r2SCAN gives a boron-for-carbon substitution (BC) in CHfNNb in P$\bar{6}$m2, no. 187 (1 in 8) a DOS near E$_{F}$ (about ±0.4 eV) of 0.142 states/eV per atom.
PBEsol gives Cd$_{2}$S$_{3}$TeZn$_{2}$ in Pm, no. 6 a V/N of 23.9 A^3/atom.
LDA gives NbTe$_{8}$W$_{3}$ in Pm, no. 6 a DOS near E$_{F}$ (about ±0.4 eV) of 0.311 states/eV per atom.
PBEsol0 gives ClFPb in P6$_{3}$/mmc, no. 194 a theoretical largest energy gap near the Fermi level of 5.125 eV and a theoretical energy of the lowest unoccupied state relative to the highest occupied state of 5.125 eV. In the lab, ClFPb (P4/nmm) shows an optical gap of 4.59 eV (single crystal, transmission edge).